Calculated properties

Within rev-vdW-DF2, TiNiGe (Pnma) (+1.5% biaxial strain parallel to (001)) is found to have a calculated bandgap energy of 0.00 eV.
Nb2V3Al (R-3m) (-2.4% biaxial strain in the (11-20) plane) was studied in DFT-PBEsol, where its atomic volume equals 14.5 Å^3/atom.
Sr₂AgAuAsPO₈ (Amm2) was studied in DFT (r2SCAN), where its atomic volume equals 14.7 Å^3/atom.
Within HSE06+D3(BJ), P₂S (C2/m) is found to have a calculated bandgap energy of 0.82 eV.
Within r²SCAN+rVV10, 3R graphite (carbon) (-3.6% biaxial strain parallel to (0001)) is found to have an atomic volume of 8.0 Å^3/atom. Measurements on unstrained C (R-3m) find a volume of 8.74 Å³/atom (diffraction).
Within hybrid DFT (HSE06), La2Y3LiS8 (P1) is found to have a calculated bandgap energy of 2.80 eV.
Within DFT (r2SCAN), paramelaconite (Cu₄O₃) is found to have a lowest optical phonon frequency at Γ (imaginary shown as negative) of 57.42 1/cm.
ferroelectric LiNbO3 (R3c) (-1.2% uniaxial strain along [0001]) was studied in G0W0+BSE, where its binding energy Eb of the lowest-energy direct exciton equals 0.715 eV, its first bright exciton energy EX equals 5.084 eV and its refractive index at 589 nm including excitonic effects equals 2.301. As measured, unstrained LiNbO3 (R3c) has a refractive index of 2.286 (single crystal, n0).
Within PET-OMAD-S (machine-learned potential), Cs₂RbTlCl₄ (I4/mmm) (uniaxial strain ∥ [001]: -1%) is found to have a lowest optical phonon frequency at Γ (imaginary shown as negative) of -57.18 1/cm.
Within optB88-vdW, MgHgZnTe₃ (Pmm2) (remark: doubtful: it includes the strain energy of another functional's geometry) is found to have a formation enthalpy of -0.47 eV/atom.
Within rMS-RPBEl, ordered GaAs₀.₅Sb₀.₅ (P4/nmm) (remark: doubtful) is found to have a DOS within ~0.2 eV of EF of 0.320 states/eV per atom.
Within AM05, Pb₂Mg₂S₃Se (Pmm2) is found to have a formation enthalpy of -0.74 eV/atom.
Within DFT-PBEsol, CuTaO₃ (R3̄c) is found to have a Voigt–Reuss–Hill shear modulus of 55.25 GPa, a polycrystalline Young's modulus (Hill) of 153.8 GPa, an elastic tensor component C11 of 364.4 GPa, an elastic tensor component C12 of 204.1 GPa and an elastic tensor component C13 of 181.7 GPa.
CsInS₂ (C2/c) was studied in DFT (r2SCAN), where its crystal density equals 3.661 g cm⁻³, its average nearest-neighbour interatomic distance equals 2.772 Å, its lattice parameter b equals 11.91 Å, its lattice parameter c equals 6.477 Å, its lattice angle β of the conventional cell equals 117.5 ° and its mean nearest-neighbour (NN) distance of cesium for a coordination number of 6 equals 3.694 Å.
Within r²SCAN+SOC, BeZnCd₂SeTe₃ (Amm2) is found to have an atomic volume of 28.6 Å^3/atom.
RbLiCaSe₂ (I4̄m2) was studied in DFT-PBEsol, where its CBM effective mass equals 0.28 m_e.
Within MACE-MPA-0 (machine-learned potential), HfNi₂Si₂ (I4/mmm) is found to have a formation enthalpy of -0.77 eV/atom.
BaLaTe₂ (R3̄m) was studied in MACE-MPA-0 (machine-learned potential), where its formation enthalpy equals -1.69 eV/atom.
TiZrMoIr (F-43m) was studied in DFT (r2SCAN), where its intrinsic resistivity at 300 K equals 23.5 μΩ·cm.
Ta₂CuPdAl₂ (C2/m) was studied in PBEsol+DMFT, where its long-time d-shell moment in the paramagnet (maximum over sites) equals 0.025 μ_B, its max. d-shell μ_inst equals 0.782 μ_B and its quasi-particle mass in units of the bare band mass equals 1.006.
BaSrIrNiO₆ (F4̄3m) was studied in DFT (LDA) (remark: doubtful: the cell isn't fully relaxed), where its largest local magnetic moment (spin contribution) equals 0.000 μ_B and its mixing enthalpy with respect to Fm3̄m Ba₂IrNiO₆ and Fm3̄m Sr₂IrNiO₆ equals 23.99 meV per atom.
Y₂AuCu (P4/mmm) was studied in DFT (r2SCAN), where its formation enthalpy equals -0.59 eV/atom.
Within PET-OMat-S (machine-learned potential), Ca₂Pd₃Si (R3̄m) is found to have an incompressibility of 90 GPa.
TiV4Mo3 (P4/mmm) was studied in DFT-PBEsol, where its elastic tensor component C33 equals 314.5 GPa, its elastic tensor component C44 equals 5.01 GPa and its isotropic Poisson ratio (VRH) equals 0.443.
Within DFT (r2SCAN), Ca₃Al₄Cd₂ (P6̄2m) is found to have an intrinsic resistivity at 300 K of 28.9 μΩ·cm.
Sn₃PbSi₂ (Imm2) was studied in PET-OMAD-S (machine-learned potential), where its atomic volume equals 30.3 Å^3/atom.
GaAlPAs (R3m) (uniaxial strain ∥ [0001]: -1%) was studied in hybrid DFT (HSE06), where its lowest optical phonon frequency at Γ (imaginary shown as negative) equals 80.54 1/cm.
Within HISS, Nb₃Co (Fm3̄m) is found to have a lowest optical phonon frequency at Γ (imaginary shown as negative) of 193.4 1/cm.
InGe₂NbO₈ (I4̄m2) was studied in PET-OMat-S (machine-learned potential), where its lowest optical phonon frequency at Γ (imaginary shown as negative) equals 104.3 1/cm, its direction-averaged lattice contribution to the thermal conductivity at 300 K equals 6.271 W m-1 K-1, its lattice thermal conductivity perpendicular to the c axis at 300 K equals 6.425 W m-1 K-1, its c-axis lattice thermal conductivity at 300 K equals 5.963 W m-1 K-1 and its κl,avg (300 K, no isotope scattering) equals 6.302 W m-1 K-1.
Within DFT (LDA), SrTi₂N₃ (Immm) (remark: doubtful: it includes the strain energy of another functional's geometry) is found to have a formation enthalpy of -1.79 eV/atom.
Within hybrid DFT (HSE06), YAgSe₂ (C2) is found to have a calculated bandgap energy of 1.82 eV.
Within AM05, V2Ru3Ir3 (P-6m2) is found to have a DOS within ~0.2 eV of EF of 1.183 states/eV per atom.